{"formula": "Rh (rhodium metal)", "case": "(110)-oriented surface, 6.7 Å thick film", "xc": "DFT-LDA", "work function [eV]": 4.89, "measured": "work function 4.8 eV ((110) face)"}
{"formula": "InScYN3(100) surface", "sg": "No. 44", "case": "8.4 Å thick film", "xc": "DFT (PBE)", "work function [eV]": 3.80}
{"formula": "AlSc2", "case": "(10-10) surface slab, approximately 13 Å thick, with Li on the outermost Sc sites", "xc": "DFT (PBE)", "work function [eV]": 3.89}
{"formula": "Sn2TaHfS8", "sg": "No. 10", "case": "freestanding sheet, 2 layers thick", "xc": "rev-vdW-DF2", "work function [eV]": 6.07}
{"formula": "SnO", "case": "neutral Sn vacancy in a sheet, 36-atom cell", "xc": "DFT (PBEsol)", "work function [eV]": 5.25}
{"formula": "Cd2SSe(11-20) surface", "sg": "No. 166", "case": "6.0 Å thick film", "xc": "DFT-LDA", "work function [eV]": 5.36}
{"formula": "MoWSi4(100) surface", "sg": "No. 12", "case": "7.8 Å thick film", "xc": "DFT (PBE)", "work function [eV]": 4.45}
{"formula": "W3Ta(010) surface", "sg": "No. 65", "case": "4.5 Å thick film", "xc": "DFT (PBEsol)", "work function [eV]": 4.74}
{"formula": "α-ThSi2-type LaSi2", "sg": "I41/amd", "case": "(100) surface, 10.7 Å film", "xc": "DFT (PBE)", "work function [eV]": 3.49}
{"formula": "LiNiO2 (lithium nickelate)", "sg": "No. 12", "case": "(100)-oriented surface, 7.1 Å thick film", "xc": "DFT-LDA", "work function [eV]": 6.66}
{"formula": "MoAg", "sg": "P21/m", "case": "(010) surface, 8.2 Å film", "xc": "r2SCAN+SOC", "work function [eV]": 4.43}
{"formula": "ZnCuNiTi(110) surface", "sg": "No. 99", "case": "6.5 Å thick film", "xc": "DFT (PBEsol)", "work function [eV]": 4.39}
{"formula": "1T-titanium ditelluride", "sg": "No. 164", "case": "freestanding sheet, 1-layer-thick film", "xc": "DFT-LDA", "work function [eV]": 4.97, "measured": "TiTe2 (1T-CdI2 type, P-3m1): work function 5.5 eV ((001) face, very-low-energy electron diffraction)"}
{"formula": "InCrFe2O4Cl4", "case": "sheet", "xc": "RPBE", "remark": "not the ground state; doubtful", "work function [eV]": 5.88}
{"formula": "AlLiSi(001) surface", "sg": "No. 129", "case": "19.9 Å thick film", "xc": "rev-vdW-DF2", "work function [eV]": 3.38}
{"formula": "1H-CaAlSi", "sg": "P-6m2", "case": "(11-20) surface, 4.2 Å film", "xc": "DFT (r2SCAN)", "work function [eV]": 3.85}
{"formula": "TaGe2", "sg": "P6222", "case": "(0001) surface, 11.2 Å film", "xc": "DFT (PBE)", "work function [eV]": 4.35}
{"formula": "SnTiSe4", "sg": "No. 12", "case": "freestanding sheet, 1-layer-thick film", "xc": "DFT (PBEsol)", "work function [eV]": 5.70}
{"formula": "La (lanthanum)", "case": "(0001) surface slab, approximately 9 Å thick, with Ca on the outermost La sites", "xc": "rSCAN", "work function [eV]": 2.99}
{"formula": "Hf3CN2(110) surface", "sg": "No. 139", "case": "11.4 Å thick film", "xc": "rev-vdW-DF2", "work function [eV]": 2.92}
{"formula": "Al2CuRu(110) surface", "sg": "No. 123", "case": "8.6 Å thick film", "xc": "DFT (PBEsol)", "work function [eV]": 4.83}
{"formula": "MoTaSe4", "case": "freestanding sheet", "xc": "RPBE", "work function [eV]": 5.31}
{"formula": "RuCuAl4", "sg": "I422", "case": "(100) surface, 12.0 Å film", "xc": "vdW-DF-C09", "work function [eV]": 4.08}
{"formula": "NiRuGe2(100) surface", "sg": "No. 4", "case": "4.8 Å thick film", "xc": "DFT (PBE)", "work function [eV]": 4.46}
{"formula": "GaRuZrMg(110) surface", "sg": "No. 216", "case": "6.8 Å thick film", "xc": "DFT (PBE)", "work function [eV]": 3.96}
{"formula": "CoRuSi2", "case": "(100) surface slab, approximately 9 Å thick, with Pt on the outermost Ru sites", "xc": "DFT (PBE)", "work function [eV]": 4.83}
{"formula": "Al2Ti(001) surface", "sg": "No. 141", "case": "12.1 Å thick film", "xc": "DFT (PBE)", "work function [eV]": 4.43}
{"formula": "Ge3C(11-20) surface", "sg": "No. 187", "case": "9.0 Å thick film", "xc": "DFT-LDA", "remark": "doubtful", "work function [eV]": 4.60}
{"formula": "Ti2SeS(11-20) surface", "sg": "No. 187", "case": "6.6 Å thick film", "xc": "DFT (r2SCAN)", "work function [eV]": 4.02}
{"formula": "WNbO4(100) surface", "sg": "No. 113", "case": "9.9 Å thick film", "xc": "DFT (PBE)", "remark": "doubtful", "work function [eV]": 5.04}
{"formula": "Pd (palladium)", "case": "(111) surface slab, approximately 11 Å thick, with Ni on the outermost Pd sites", "xc": "DFT-LDA", "work function [eV]": 5.20}
{"formula": "Ni2PdCo2(110) surface", "sg": "No. 107", "case": "3.5 Å thick film", "xc": "DFT-LDA", "work function [eV]": 5.26}